Computed values

dicobalt silicate in #227, +1.5% biaxial strain parallel to (001) by LDA → spin polarization P close to the Fermi level -99.76 %, largest single-site spin moment (m_max) 2.600 μ_B [lab value: unstrained Co2SiO4 (olivine, Pnma): ordered moment 3.3 μB (for Co, neutron diffraction)]
Ba2NiMoSe6 in #225, external pressure of 6 GPa by WC (remark: doubtful) → spin polarization P close to the Fermi level 19.14 %, largest single-site spin moment (m_max) 0.614 μ_B
VPBr, two-dimensional crystal, both in-plane lattice constants changed by +1% by r²SCAN (remark: doubtful) → spin polarization P close to the Fermi level -44.42 %
Ba2Mn3As2O2 in #119, -2% axial strain in the [110] direction by PBEsol (remark: doubtful) → spin polarization P close to the Fermi level -45.06 %
TiTaRuCo in #99 by PBE → spin polarization P close to the Fermi level 29.47 %, largest single-site spin moment (m_max) 1.299 μ_B
Cu2CdSnO4 in #164, external pressure of 8 GPa by PBEsol → spin polarization P close to the Fermi level -29.90 %, largest single-site spin moment (m_max) 0.163 μ_B
Li2FeTe2 in #115 by PBE (remark: not the ground state) → spin polarization P close to the Fermi level -97.52 %, largest single-site spin moment (m_max) 3.329 μ_B
MnVO3 in #161 by PBEsol (remark: doubtful: two programs disagree under PBEsol) → spin polarization P close to the Fermi level 91.43 %
Pb2TiRuO6 in #123 by r²SCAN (remark: doubtful) → spin polarization P close to the Fermi level -71.92 %, largest single-site spin moment (m_max) 1.089 μ_B
Heusler TiCo2Sn in Fm-3m by LAK (remark: doubtful: the average over energy may be far from the value at the Fermi level itself, and can even change the other way) → spin polarization P close to the Fermi level 97.36 %
Co4B3 in #15 by rev-vdW-DF2 → spin polarization P close to the Fermi level -13.68 %, largest single-site spin moment (m_max) 0.184 μ_B
Cr2W3N5 in #187 by rSCAN (remark: doubtful) → spin polarization P close to the Fermi level 39.80 %, largest single-site spin moment (m_max) 1.722 μ_B
CrNiAs in #189, -1.2% biaxial strain parallel to (0001) by PBE → spin polarization P close to the Fermi level 46.56 %, largest single-site spin moment (m_max) 2.752 μ_B, mean biaxial stress (tension positive) -2.406 GPa [lab value: unstrained CrNiAs (P-62m): ordered moment 1.25 μB (powder, for Cr, neutron diffraction)]
Ba2GaFeO4F2 in #139 by LDA → spin polarization P close to the Fermi level -64.18 %, largest single-site spin moment (m_max) 3.241 μ_B
HfCr4C5 in R-3m by PBE → spin polarization P close to the Fermi level 37.18 %, largest single-site spin moment (m_max) 1.940 μ_B
VMn3O8 in R-3m, +2.25% uniaxial strain along [11-20], other dimensions held by LDA (remark: doubtful: the average over energy may be far from the value at the Fermi level itself, and can even change the other way) → spin polarization P close to the Fermi level 13.19 %
VSnSe4, two-dimensional crystal, uniaxial strain of +2% parallel to the shortest primitive vector, no Poisson relaxation by PBE (remark: doubtful) → spin polarization P close to the Fermi level 59.57 %, largest single-site spin moment (m_max) 0.953 μ_B
Co2CuIn in #156, at the lattice parameters of Co2CuAl by PW91 (remark: doubtful) → spin polarization P close to the Fermi level -55.54 %
Mn6AuZnN2 in #123 by LDA → spin polarization P close to the Fermi level -7.95 %, largest single-site spin moment (m_max) 2.781 μ_B
LuCo3P2 in #191, at the lattice parameters of HfCo3P2 by r²SCAN (remark: doubtful) → spin polarization P close to the Fermi level 19.21 %
Fe3C in Pnma, +1.5% biaxial strain in the (100) plane by PBEsol → spin polarization P close to the Fermi level -10.39 %, largest single-site spin moment (m_max) 1.803 μ_B
Ba2MgIrO6 in #225, external pressure of 10 GPa by PBE (remark: not the ground state; doubtful) → spin polarization P close to the Fermi level 20.95 %
La2MnAlO6 in #123, external pressure of 4 GPa by PBE (remark: doubtful) → spin polarization P close to the Fermi level 89.50 %, largest single-site spin moment (m_max) 3.146 μ_B
PrMnO2S in #123 by PBE → spin polarization P close to the Fermi level 93.08 %, largest single-site spin moment (m_max) 3.359 μ_B